Simulation summary

* α-quartz SiO2 [P3221]: MS2 calculated Eg^dir 6.400 eV; vs experimental value: SiO2 (P42/mnm): optical gap 8.75 eV (single crystal, 290 K, optical absorption threshold)
* MgCd2Zn2O5 [C2/m], uniaxial strain ∥ [100]: -2.25%: PBE first-shell Zn bond distance (max.) 2.359 Å, ⟨ε⊥⟩ 0.844 %
* Ag [Fm-3m]: PBEsol second-order elastic constant C44 53.89 GPa, VRH Poisson's ratio 0.364, longitudinal sound speed in the polycrystalline material 3.932 km/s, vt (polycrystal) 1.816 km/s, elastic Debye temperature θD 238.3 K; vs experimental value: C44 46.1 GPa, Poisson's ratio 0.37 (fcc, 298 K), longitudinal speed of sound 3650 m/s, or 3.65 km/s (298 K), transverse speed of sound 1610 m/s (298 K), Debye temperature 226 K (fcc, calorimetric, low-temperature limit)
* DyFePd4 [P-6m2]: PET-OMat-S (machine-learned potential) second-order elastic constant C44 35.31 GPa, VRH Poisson's ratio 0.354, longitudinal sound speed in the polycrystalline material 4.283 km/s, vt (polycrystal) 2.038 km/s, elastic Debye temperature θD 262.0 K
* PbZrO2Se [P4/mmm], under an applied pressure of 2.5 GPa: PET-OMat-S (machine-learned potential) lowest zone-center optical phonon frequency (negative if imaginary) -183.8 cm⁻¹
* alpha-LiFePO4, biaxially strained by +1% in the (001) plane, cell otherwise fixed: LAK magnetization M 0.57 Bohr magnetons per atom; vs experimental value: unstrained LiFePO4 (orthorhombic olivine, Pnma): saturation moment per atom 0.6286 μB (single crystal, in a saturating field, 5 K, pulsed-field magnetization)
* Al2SbAs [P-4m2]: LDA (remark: without LO-TO splitting) highest phonon wavenumber at q = 0 (without LO–TO splitting) 362 cm⁻¹
* HfW2TiO8 [Cmmm], -0.5% uniaxial strain along [001]: r²SCAN+rVV10 calculated bandgap energy 0.00 eV
* IrCo3 [Pm-3m]: PW91 magnetization M 1.03 Bohr magnetons per atom
* Ni3Sn3In [Cm]: PBE mean atomic volume 18.4 Å³ per atom
* Ru2N [R-3m]: r²SCAN mean atomic volume 11.0 Å³ per atom
* Na4CuPdF8 [P-1], -1.6% isotropic strain within the (100) plane: PBEsol mean atomic volume 12.6 Å³ per atom
* rutile NbO2: PBE mean atomic volume 12.0 Å³ per atom; vs experimental value: NbO2 (I41/a): volume 11.69 Å³/atom (diffraction)
* TiCrC [P3m1]: PBE density of states within about 0.2 eV of the Fermi energy 0.842 states/eV per atom, average vF 1.757 10⁵ m/s, electron spin polarization in an energy window around EF -16.68 %, maximum local spin moment 0.480 Bohr magnetons, unscreened plasma energy averaged over polarisation directions 2.670 eV, basal-plane Drude plasma energy ħω_p 2.898 eV
* LaCeH6 [R-3m], +1.5% biaxial strain in the (11-20) plane: MACE-MPA-0 (machine-learned potential) mean atomic volume 10.6 Å³ per atom
* Al4As3Sb [Pmm2], same cell size and shape as Ga4As3Sb: PET-OMat-S (machine-learned potential) modulus of rigidity (Hill average) 36.46 GPa, Hill-averaged Young's modulus 90.82 GPa, VRH Poisson's ratio 0.245, longitudinal sound speed in the polycrystalline material 5.385 km/s, vt (polycrystal) 3.127 km/s, elastic Debye temperature θD 351.9 K
* Sn3Si5 [Cm]: PET-MAD-S 1.6 (machine-learned potential) E_form 0.13 eV/atom
* Nb2SSe2Te [P3m1], P3m1 order with 8% unlike pairs: rev-vdW-DF2 mean atomic volume 22.5 Å³ per atom
* Pd2BiSb [P-6m2]: PBEsol mean atomic volume 21.2 Å³ per atom
* SiC [P3m1]: PET-OMAD-S (machine-learned potential) total-energy difference E − E_P63mc 1.07 meV/atom
* Nb2P5 [Pnma], +0.5% isotropic strain within the (001) plane: PBE a-axis length 16.91 Å, b-axis length 3.374 Å, length of lattice vector c 7.915 Å, crystal density 5.012 g/cm3, average nearest-neighbor distance ⟨dNN⟩ 2.414 Å, minimum distance from Nb to its nearest neighbors 2.514 Å; vs experimental value: Nb2P5 (orthorhombic high-pressure phase, quenched, Pnma): a = 16.727, b = 3.345, c = 7.909 Å (single crystal, 150 K, Pnma setting, single-crystal X-ray diffraction, on the paper's own axes)
* MoReSe4 [P-6m2]: r²SCAN+D3(BJ) a-axis length 3.337 Å, length of lattice vector c 12.75 Å, crystal density 8.076 g/cm3, average nearest-neighbor distance ⟨dNN⟩ 2.519 Å, minimum distance from Mo to its nearest neighbors 2.535 Å, first-shell Mo bond distance (max.) 2.535 Å
* Cs2SnCl3I3 [R3m]: PW91 calculated bandgap energy 0.92 eV
* In2Ge2O7 [Fd-3m], at 2 GPa: MACE-MPA-0+D3(BJ) (machine-learned potential) mean atomic volume 10.6 Å³ per atom; vs experimental value: In2Ge2O7 (C2/m) at ambient pressure: volume 12.73 Å³/atom (300 K, diffraction)
* Sn2GeSi [P-4m2], under an applied pressure of 4.5 GPa: PBEsol mean atomic volume 25.9 Å³ per atom
* SnGe11 [P3m1]: PBE+SOC (remark: doubtful: it includes the strain energy of another functional's geometry) E_form 0.05 eV/atom
* CdZn3SeTe3 [Pmm2]: MACE-MPA-0 (machine-learned potential) compression modulus 45 GPa
* KNaH2S2 [Pm]: PBE (remark: doubtful) static dielectric constant ε0 12.9
* MgHgBi [F-43m]: PBE (remark: doubtful) average vF 7.842 10⁵ m/s
* Pb3SeTe2 [C2/m], C2/m atomic arrangement: MACE-MPA-0 (machine-learned potential) mean atomic volume 33.7 Å³ per atom
* RuNiSi2 [P21]: PET-OMat-S (machine-learned potential) modulus of rigidity (Hill average) 92.57 GPa, Hill-averaged Young's modulus 242.3 GPa, VRH Poisson's ratio 0.309, longitudinal sound speed in the polycrystalline material 6.764 km/s, vt (polycrystal) 3.558 km/s, elastic Debye temperature θD 513.7 K
* KMnP [P4/nmm], -1.5% isotropic strain within the (001) plane: PBE (remark: not the ground state) mean atomic volume 25.1 Å³ per atom; vs experimental value: unstrained KMnP (P4/nmm): volume 22.77 Å³/atom (diffraction)